DFT results

With vdW-DF-cx, we obtain for ReNBr2 [Imm2] a magnetization M of 0.00 μB per atom.
Calculations on 3R-CuAlO2 with r2SCAN yield a direction-averaged CLTE at 300 K (full QHA with r2SCAN) of 6.6 ppm/K, a proportion of the positive part of the thermal expansion coefficient α at 300 K cancelled by phonons with Grüneisen parameter γ < 0, from the r2SCAN functional of 0.00 % and a ratio of lattice thermal conductivity to coefficient of linear thermal expansion at 300 K (r2SCAN) of 9.51 MW/m. Experimentally, it has a linear thermal expansion coefficient of 4.1 10⁻⁶/K (delafossite, along c).
With r2SCAN+rVV10, we obtain for ZnTeO3 [Pbca] a V/N of 14.0 Å³ per atom. In experiments on it, the volume is 14.46 Å³/atom (diffraction).
Calculations on Os2TaAl [Fm-3m] with r2SCAN, with independent particles yield a k (film, λ = 193 nm) of 2.75, a refractive index n of the film at 193 nm of 1.85 and a thickness needed to block 193 nm light to OD 3 of 38 nm.
Calculations on Hf3NbNi2 [Fd-3m] with r2SCAN yield a magnetization M of 0.00 μB per atom.
Calculations on Pb8NiSi6O21 [R-3c] (temperature: 300) with r2SCAN yield a r2SCAN BTE 4ph share of heat-carrying phonon scattering at T = 300 K of 18.0 % and a Λ at κ_cum/κ_L = 0.5 (r2SCAN phonon BTE, 300 K) of 10.6 nm.
With ensemble Monte Carlo (on r2SCAN's valleys corrected by HSE06), we obtain for Cu2Si3B2S10 [C222] (bands: hse06, direction: fastest, kelvin: 300, field: 20, length: 50) an electron drift mobility in the field direction from Monte Carlo simulation of 170 cm² V⁻¹ s⁻¹.
Calculations on PtS2 [Fd-3m] with r2SCAN+rVV10 yield a V/N of 20.4 Å³ per atom. In the lab, PtS2 (P-3m1) shows a volume of 18.26 Å³/atom (diffraction).
Calculations on Na2Ca2N [R-3m] with r2SCAN+rVV10 yield a reflectance contrast between polarisations at 1064 nm of 26 points.
Calculations on Cu4Zn5Al [P4/m] with r2SCAN, from the Fermi surface yield an average plasma frequency of 8.13 eV.
Calculations on Cu9Au5 [R-3m] with r2SCAN yield a V/N of 13.9 Å³ per atom.
Calculations on PO2Cl [Pna21] with HSE06+D3 (remark: relaxed again to a b axis 13% shorter than its try's) yield a highest Γ-point phonon frequency without LO–TO splitting (HSE06) of 1369 cm-1, a strongest IR line intensity normalized to the sum of all IR intensities, calculated with HSE06 of 32 %, an integrated molar absorption coefficient of the strongest IR line at the HSE06 level of 718 km/mol per formula unit, a volume-normalised total infrared band strength at the HSE06 level of 31.00 km/mol per Å³ and a position of the strongest IR peak (HSE06) of 923 cm-1.
With r2SCAN, we obtain for GaAl2C [P-3m1] a V/N of 14.4 Å³ per atom.
Calculations on (OF2)(PF5) [P21] with r2SCAN+rVV10 yield a mass per unit volume of 2.52 g/cc, a decomposition energy (negative if stable) of 34 meV/atom and a cohesive energy E_c of 3.29 eV atom⁻¹.
With PBEsol, with HSE06's band energies, we obtain for Al2GeTe [I-42d] (carriers: holes) a μ_p along the axis of maximum hole mobility, from full matrix elements of 430 cm² V⁻¹ s⁻¹, a basal-plane hole mobility (tetragonal, trigonal or hexagonal crystal) of 430 cm² V⁻¹ s⁻¹, a c-axis hole mobility (tetragonal, trigonal or hexagonal crystal) of 290 cm² V⁻¹ s⁻¹, a weighted hole mobility μ_w,h of 89 cm² V⁻¹ s⁻¹, a hole momentum relaxation time of 99 fs and a magnitude of the Seebeck coefficient at a hole concentration of 10¹⁸ cm⁻³ in that model of 330 μV K⁻¹.
With HSE06, we obtain for NaF [Pm-3m] a calculated min. direct gap of 8.68 eV. In the lab, NaF (Fm-3m) shows an optical gap of 10.6 eV (lowest absorption peak).
Calculations on BeGeP2 [P-4m2] with r2SCAN yield a magnetization M of 0.00 μB per atom.
Calculations on CdSc2O4 [Fd-3m] with r2SCAN yield a calculated band gap of 3.43 eV.
Calculations on a LiGaGe2Si5As2(0001) slab [P31m] with r2SCAN+rVV10 yield a surface energy γ of 0.47 J/m2.
With r2SCAN+rVV10, we obtain for Cs2Cd3SnSe6 [C2/c] a V/N of 33.1 Å³ per atom.
With r2SCAN, we obtain for Pt16Sn16S15 [P1] a ΔE_f of -0.61 eV atom⁻¹.
With r2SCAN+U, we obtain for Be19CrO20 [P42/mmc] a ΔE_f of -2.98 eV atom⁻¹.
With r2SCAN with the gap of HSE06, with independent particles, we obtain for GeO [R3] a k (film, λ = 248 nm) of 1.38 and a refractive index n of the film at 248 nm of 2.49.
With r2SCAN, we obtain for BaTeF6 [P21] an electronic contribution to the dielectric constant from r2SCAN of 2.67.